Simulation summary

Calculations on triclinic Cu₃O₅Sn in P1 with r²SCAN+rVV10 yield a ΔHf of -1.15 eV/atom.
Calculations on trigonal AlF₇Sn in P3₁21 with HSE06 yield a calculated band-gap energy of 7.18 eV.
Calculations on rhombohedral In₂MoRuSe₆ in R3̄m with r²SCAN+rVV10 yield a theoretical density of 6.46 g/cc, a formation energy ΔEcp relative to the most competing phases of 232 meV per atom, a cohesive energy of 3.84 eV/atom and an electronic density of states at the Fermi level N(EF) of 0.34 per eV per atom.
With r²SCAN+U, we obtain for rhombohedral Mg₇O₈V in R3̄m an energy lowering from the most stable collinear to a spiral spin structure of 10.4 meV per magnetic atom, a spin-spiral rotation angle per unit length of 403 ° per nm, a spin-spiral wavelength λ of 9 angstrom and an angle away from parallel or antiparallel alignment for the spiral's nearest rotating spins of 60 degrees.
With r²SCAN, with a whole hole, we obtain for CrTa17N9 in Cm (element: N, hole: whole) (remark: may be 1 to 2 eV off in a magnet with no gap) a N K-edge energy at the first inflection point (full core hole) of 398.4 eV, a position of the lowest-energy peak in the nitrogen K-edge X-ray absorption spectrum calculated with a full 1s core hole of 402.5 eV and a photon energy of the most intense N 1s NEXAFS resonance with a full core hole of 402.5 eV.
With r²SCAN, we obtain for monoclinic CoN₃Sr₄ in C2/m a ΔHf of -0.65 eV/atom.
Calculations on orthorhombic CuFeMgO₄ in Imma with r²SCAN+U yield an average volume per atom of 10.5 A^3/atom.
Calculations on monoclinic MnO₄V in Cm with r²SCAN+U yield a magnetization M of 0.00 μB per atom.
Calculations on orthorhombic B₆CeFeMn in Pbam with r²SCAN yield a theoretical density of 6.17 g/cc, a formation energy ΔEcp relative to the most competing phases of 102 meV per atom, a cohesive energy of 5.89 eV/atom and an electronic density of states at the Fermi level N(EF) of 0.30 per eV per atom.
With r²SCAN, we obtain for KClO3 in P3m1 an average volume per atom of 16.8 A^3/atom. When KClO3 (P21/m) is measured, the volume is 17.05 Å³/atom (diffraction).
With r²SCAN, we obtain for Cu2NiAlSe4 in I-4 a modulus of rigidity of 26 GPa and a modulus of elasticity in tension of 69 GPa.
Calculations on orthorhombic CrCl₂ (chromium(II) chloride) in Pnnm with a test of r²SCAN+rVV10's magnetic order (no splitting calculated) yield a HSE06-calculated average altermagnetic (AM) splitting of opposite-spin bands of 0.000 eV.
With AFQMC on the volume (with the RPA's size correction and r²SCAN's curve), we obtain for Rb2Sn2O3 in R-3m an auxiliary-field QMC bulk modulus B of 30 GPa and a volume from auxiliary-field quantum Monte Carlo of 22.60 A^3/atom. Experimentally, it has a volume of 23.07 Å³/atom (diffraction).
Calculations on CuAu-ordered InGaSb2 in P-4m2 with G0W0 from HSE06 with spin-orbit coupling yield an E_inv (G0W0, negative for inverted bands) of 0.30 eV, a G0W0 class margin of 0.30 eV and a lasting inversion energy from one-shot GW of 0.30 eV.
Calculations on the (10-14) surface of Sb4Te2S in R-3m with r²SCAN+rVV10 (remark: perhaps lowered by a distortion) yield a γ_surf of 0.49 J/m².
With r²SCAN, we obtain for TaVO3F4 in Cc a modulus of rigidity of 10 GPa and a modulus of elasticity in tension of 23 GPa.
Calculations on Mg5CBi2 in P4/mmm with r²SCAN+rVV10 yield a magnetization M of 0.00 μB per atom.
With r²SCAN+rVV10, we obtain for FeTa2Te6 in C2/m (no spin) an average volume per atom of 26.4 A^3/atom.
With r²SCAN, we obtain for B2S3 in R3 a ΔHf of -0.47 eV/atom. As measured, B2S3 (phase not stated) has a formation enthalpy of -57 kcal/mol, or -0.494 eV/atom (298 K).
With r²SCAN, we obtain for a (0 0 1) slab of orthorhombic F₄KNd in Pnma (remark: 4f levels left out) a VBM depth below vacuum of 6.87 eV.
With r²SCAN+U, we obtain for BaMnCrO6 in Pc a calculated band-gap energy of 1.76 eV.
Calculations on Y5Bi3 in P63/mcm with HSE06 yield a calculated band-gap energy of 0.00 eV.
With PBEsol, we obtain for tetragonal GaMn₄Ti₅ in P4/mmm a compression modulus of 174 GPa.
With derived from DFT (r²SCAN), we obtain for monoclinic Al₃Cs₃F₁₈Na₂Ti in Cm (start: r²SCAN) a starting DFT (r2SCAN) gap for G0W0 of 5.06 eV.
Calculations on cubic ClSV in F4̄3m with r²SCAN+rVV10 yield a theoretical density of 3.43 g/cc, a formation energy ΔEcp relative to the most competing phases of 19 meV per atom and a cohesive energy of 4.54 eV/atom.
With r²SCAN+rVV10, we obtain for MgTi3Se6 in P-31m (remark: the magnetic order is undecided) a magnetization M of 0.20 μB per atom.
Calculations on W4Sb2Se11 in P1 with r²SCAN+rVV10 yield a magnetization M of 0.00 μB per atom.
Calculations on cubic IrV in Pm3̄m with r²SCAN yield a theoretical density of 14.34 g/cc, a formation energy ΔEcp relative to the most competing phases of 241 meV per atom, a cohesive energy of 6.26 eV/atom and an electronic density of states at the Fermi level N(EF) of 0.94 per eV per atom.
Calculations on rhombohedral ordered Mg₀.₅Zn₀.₅MoN₂ in R3m with r²SCAN yield a theoretical density of 6.87 g/cc, a formation energy ΔEcp relative to the most competing phases of 95 meV per atom and a cohesive energy of 4.86 eV/atom.
With r²SCAN, we obtain for BaSr7Ti4Tc4O24 in P4/mmm a modulus of rigidity of 106 GPa and a modulus of elasticity in tension of 268 GPa.
With r²SCAN, we obtain for Sr3GaO2 in I4mm a magnetization M of 0.00 μB per atom.
Calculations on the (100) surface of LiCdZnInTe4 in I-4 with r²SCAN yield a γ_surf of 0.48 J/m².